DFT results

crystal; space group; system; functional; remark; result; observed
MgCu2-type Ni2Sc; -; -; DFT-HSE06; -; lattice constant a 6.879 Å; a = 6.926 Å (C15 Cu2Mg type)
enargite-type Cu3PS4; -; -; LAK; -; "lattice constant a 7.367 Å; lattice constant b 6.401 Å; lattice constant c 6.131 Å"; a = 7.282, b = 6.339, c = 6.075 Å (diffraction, on the paper's own axes)
Sb2O5; C2/c, #15; -; SCAN; -; formation energy -1.3 eV per atom; formation enthalpy = -229.6 kcal/mol (calorimetry)
Cr3Si; Pm-3n; -; r2SCAN+D4; -; spin moment of Cr 0.85 μB; -
alpha-Li2O; -; -; revPBE+D3; -; "elastic constant C33 223 GPa; elastic constant C44 75.0 GPa; elastic constant C66 75.0 GPa"; C44 = 67 GPa
BiVO2(SeO3)2; P21/c; -; DFT-r2SCAN; -; "lattice constant a 6.838 Å; lattice constant b 7.132 Å; lattice constant c 27.318 Å; cell angle β 90.33 degrees"; -
Bi5Ti3Cs; P6/mmm, #191; -; revPBE+D3; -; net magnetic moment 0.0 μB per atom; -
FeCaSi2O6; C2/c, #15; -; rev-vdW-DF2; -; "isotropic shear modulus 58.7 GPa; isotropic Young's modulus 152 GPa; isotropic Poisson's ratio 0.291; elastic constant C11 230 GPa; elastic constant C12 92.9 GPa; elastic constant C13 69.7 GPa"; shear modulus = 61 GPa (hedenbergite, single crystal, 298 K, isotropic average)
alpha-quartz-type GaAsO4; -; -; HSEsol; -; formation energy -1.6 eV per atom; formation enthalpy = -240.6 kcal/mol (298 K)
antifluorite PbMg2; -; -; r2SCAN-L; -; lattice constant a 6.828 Å; a = 6.836 Å (300 K)
monoclinic Mo2FeBi3O12; -; -; revPBE; -; formation energy -1.5 eV per atom; -
LaB4; P4/mbm, #127; -; HSEsol; -; volume 11 Å³ per atom; volume = 11.21 Å³/atom (diffraction)
NbCsB2O6; Pmn2_1, #31; -; BLYP; -; "lattice constant a 7.662 Å; lattice constant b 4.156 Å; lattice constant c 9.952 Å"; a = 7.527, b = 3.988, c = 9.717 Å (diffraction, on the paper's own axes)
rock salt BaTe; -; -; r2SCAN0; -; lattice constant a 7.052 Å; a = 7.005 Å (B1)
eitelite Na2MgC2O6; -; -; vdW-DF2; -; theoretical least direct gap 4.61 eV; -
Mn2SiO4; Pnma; -; LAK; -; theoretical band gap 2.5 eV; -
barite (BaSO4); -; -; rev-vdW-DF2; -; formation energy -2.4 eV per atom; formation enthalpy = -1473.2 kJ/mol (298 K)
SnCu2Tl2S4; Ibam, #72; -; DFT-r2SCAN; -; formation energy -0.4 eV per atom; -
LiCuVO4; Imma; on the r2SCAN+U structure; DFT-HSE06; on the structure from r²SCAN+U, of the electrons alone, at long wavelengths; "refractive index 2.05; birefringence 0.212"; -
B2 AgMg; Pm-3m, #221; -; LAK; -; "elastic constant C33 74.1 GPa; elastic constant C44 45.8 GPa; elastic constant C66 45.8 GPa"; C44 = 47.55 GPa (single crystal, 300 K, ultrasonic pulse-echo)
hexagonal GaPtMn; -; -; DFT-r2SCAN; -; formation energy -0.7 eV per atom; -
MnP-type IrSi; Pnma; -; DFT-r2SCAN; -; volume 14 Å³ per atom; volume = 13.99 Å³/atom (diffraction)
AlTa4C3 MAX phase; -; -; r2SCAN+rVV10; -; "elastic constant C33 399 GPa; elastic constant C44 187 GPa; elastic constant C66 153 GPa"; -
tetragonal VCeO4; I4_1/amd, #141; -; r2SCAN+U, Reuss's bound, as under hydrostatic pressure; -; bulk modulus 110 GPa; bulk modulus = 125 GPa (zircon, powder, 300 K, high-pressure synchrotron XRD)